HSE06 gives CdSnBe2Te4 in C2 a calculated smallest direct gap of 1.348 eV, a hole mass (harmonic mean over directions) of 0.333 m_e and a median energy of the optical transitions of 3.581 eV.

N12-SX gives 1T-SnSe$_{2}$ (under biaxial strain of +1.5% in the (10$\bar{1}$0) plane) a calculated smallest direct gap of 1.903 eV and a hole mass (harmonic mean over directions) of 0.438 m_e. In the lab, unstrained SnSe2 (P-3m1) shows a smallest direct gap of 1.62 eV (optical measurement).

HSE06 predicts that SnGeO$_{2}$ in Pc (under biaxial strain of -0.5% in the (010) plane) has a calculated smallest direct gap of 2.946 eV and a median energy of the optical transitions of 5.613 eV.

HSE06 predicts that NaLi2AcBi2 in P-3m1 has a calculated smallest direct gap of 1.365 eV.

PBEsol predicts that In$_{2}$O$_{3}$ in Cmc2$_{1}$ has a calculated smallest direct gap of 1.176 eV. In experiments on In2O3 (bixbyite, Ia-3), the band gap is 2.93 eV.

HSE06 predicts that RbNa5As2 in Immm has a calculated smallest direct gap of 0.351 eV.

HSE06 gives Ag$_{3}$PS$_{4}$ in Pmn2$_{1}$ (strained +2.25% in shear between [001] and [010]) a calculated smallest direct gap of 2.284 eV, an energy relative to the unstrained cell of 0.436 meV/atom and a shear stress of 0.283 GPa. As measured, unstrained Ag3PS4 (Pmn21) has a band gap of 2.43 eV (powder, diffuse reflectance).

r²SCAN+rVV10 predicts that TiSnPtS$_{6}$ in P3m1 has a calculated smallest direct gap of 0.670 eV.

DD-PBE0 gives double perovskite Sr$_{2}$YTaO$_{6}$ (at a pressure of 8 GPa) a calculated smallest direct gap of 6.123 eV. Measurements on Sr2YTaO6 (P21/c) at ambient pressure find a band gap of 4.7 eV (powder, diffuse reflectance).

vdW-DF-cx predicts that SbGaO$_{2}$Se in P4mm (+1.5% biaxial (001) strain at constant perpendicular cell length) has a calculated smallest direct gap of 1.248 eV.

GW (G₀W₀@r²SCAN) predicts that Xe in P6$_{3}$/mmc has a calculated smallest direct gap of 9.794 eV. Experimentally, Xe (Fm-3m) has a band gap of 9.28 eV (experimental value quoted from Haensel et al.).

TASK gives Zn4AlGaO7 in P63/mmc a calculated smallest direct gap of 2.716 eV.